We ran PET-OMat-S (machine-learned potential) on NiAl4Si (P4/mmm) and found that its atomic volume is 17 Å³/atom.

When CuZrP2 (P4/nmm) is calculated with MS2, the ΔEf is -0.8 eV/atom.

We ran HSE06 on Ga4P2AsSb (Pmm2, #25) and found that its ΔEf is -0.4 eV/atom.

When Cd3Hg2Se4Te (Cm, #8) is calculated with HSEsol, the calculated VBM–CBM gap is 0.4 eV.

We ran r²SCAN on zinc-blende gallium antimonide (F-43m, #216) (at 4.5 GPa) (remark: without LO-TO splitting) and found that its highest Γ-point phonon frequency is 245 cm^-1. As measured, GaSb (zinc blende, F-43m) at ambient pressure has a highest zone-centre phonon of 225.6 cm⁻¹ (Raman scattering).

When Cd4SnSe2Te3 (R3m, #160) is calculated with r²SCAN, the lowest Γ-point phonon frequency excluding acoustic modes (imaginary reported as negative) is 32.42 cm^-1.

We ran PBEsol on SrHg3F8 (Pm-3m, #221) and found that its Hill-averaged shear modulus GH is 15.98 GPa, its VRH-averaged elastic modulus E is 45.38 GPa, its highest zone-center phonon frequency of the computed cell is 357.2 cm^-1, its Voigt-Reuss-Hill Poisson ratio ν_VRH is 0.420, its vL (polycrystal) is 3.815 km/s and its transverse wave speed cT in a polycrystalline solid is 1.419 km/s.

We ran HSE06 on Al3Rh3NiPd2Zn3 (Imm2, #44) and found that its average DOS within approximately ±0.4 eV of the Fermi level is 0.300 states/eV per atom.

We ran PBEsol on tantalum phosphide (I41md, #109) and found that its lowest Γ-point phonon frequency excluding acoustic modes (imaginary reported as negative) is 143.8 cm^-1.

When NaZr2SbTe2 (R-3m, #166) is calculated with HSE06, the calculated VBM–CBM gap is 0.0 eV.

We ran LDA on CaCd3 (Pm-3m, #221) and found that its ΔEf is -0.3 eV/atom. In the lab, CaCd3 (phase not stated) shows a formation enthalpy of -30 kcal/mol (298 K).

When silver indium selenide (R-3m, #166) (biaxial ε∥ = +1.5%, (11-20) plane) is calculated with TM, the average DOS within approximately ±0.2 eV of the Fermi level is 0.237 states/eV per atom and the mean magnitude of the group velocity on the Fermi surface is 3.382 10⁵ m/s.

We ran mTASK on WFe3Si2 (P4/mmm, #123) (uniaxial strain ε = +1.5% along [100]) and found that its average DOS within approximately ±0.2 eV of the Fermi level is 0.364 states/eV per atom.

When KH4WNS4 (I-4, #82) is calculated with PET-MAD-S 1.6+D3(BJ) (machine-learned potential), the atomic volume is 20 Å³/atom.

When LaY2AlN (P4/mmm) is calculated with r²SCAN, the ΔEf is -1.0 eV/atom.

We ran HSE06+D3(BJ) on AlGa3TeSe2S (Pm, #6) and found that its harmonic mean of the directional hole effective masses is 0.330 m₀, its Hill-averaged shear modulus GH is 21.38 GPa, its VRH-averaged elastic modulus E is 53.22 GPa, its highest zone-center phonon frequency of the computed cell is 442.3 cm^-1, its ΔH_mix relative to Ga4TeSe2S (Pm) and Al4TeSe2S (Pm) is 3.394 meV atom⁻¹ and its Voigt-Reuss-Hill Poisson ratio ν_VRH is 0.244.